DFT results

crystal	symmetry	expt.	theory	V/N [A^3/atom]
C3H3F3LiNO3S	P21/c	volume = 12.71 Å³/atom (173 K, diffraction)	r²SCAN+rVV10	11.7
Mg3Sr2Ba2	R-3m	-	DFT-r2SCAN	44.8
Sn2Pt9Sb	P4/mmm	-	DFT-r2SCAN	16.4
Ag2BaSi2	P4/nmm	-	DFT-r2SCAN	21.9
V2U3Li2O15	I41/amd	-	DFT-r2SCAN	15.2
Pu2NpAs2N2	C2/m	-	DFT-r2SCAN	19.7
NbCs3F8	P63mc	-	DFT-r2SCAN	20.1
ordered Hf0.5Zr0.5PdCuGa	P-4m2	-	DFT-r2SCAN	15.6
BiIn2UO8	Cmmm	-	DFT-r2SCAN	13.9
CsLaC2O6	C2/c	-	DFT-r2SCAN	15.8
Sr2MnAlS5	P1	-	DFT-r2SCAN	22.4
C24H24O18Yb2	P-1	-	r²SCAN+rVV10	9.7
RhNi3Co	C2/c	-	DFT-r2SCAN	11.4
BiPbRb	Imm2	-	r²SCAN+rVV10	37.3
Np3NiO10	P-1	-	DFT-r2SCAN	14.0
PrTbH2I4	P-6m2	-	r²SCAN+rVV10	27.8
Nb2Cr3Mn	R-3m	-	DFT-r2SCAN	14.1
Al3Pd4Zr2	C2/m	-	DFT-r2SCAN	16.8
ordered Sr0.75Ca0.25Al2	P3m1	-	DFT-r2SCAN	23.1
Pt4NiFe5	Pmmm	-	DFT-r2SCAN	13.4
Cs2O3H	Fmmm	-	DFT-r2SCAN	20.6
Bi3Mg3Ca	R-3	-	r²SCAN+rVV10	31.1
In3AuCa	I4mm	-	DFT-r2SCAN	25.2
La4InBi	C2/c	-	DFT-r2SCAN	34.1
C3H8N10O	P-1	volume = 9.26 Å³/atom (298 K, diffraction)	r²SCAN+rVV10	8.7
Ca6AsP2N	P21/c	-	DFT-r2SCAN	24.7
PdGeSe	P21/c	-	DFT-r2SCAN	19.3
C8H12N2O6	P21/c	-	r²SCAN+rVV10	8.4
Ti2CAs	R3m	-	DFT-r2SCAN	13.3
CoFe2V	P4/mmm	-	DFT-r2SCAN	12.0
HgFe(SCN)4 (iron mercury thiocyanate)	I-4	-	DFT-r2SCAN	20.2
InZnNi14	Amm2	-	DFT-r2SCAN	11.2